zinc-blende InP in F-43m, -1% biaxial strain in the (111) plane by LDA -> average volume per atom 24.6 Å^3/atom; vs measured: unstrained InP (F-43m): volume 25.41 Å³/atom (diffraction)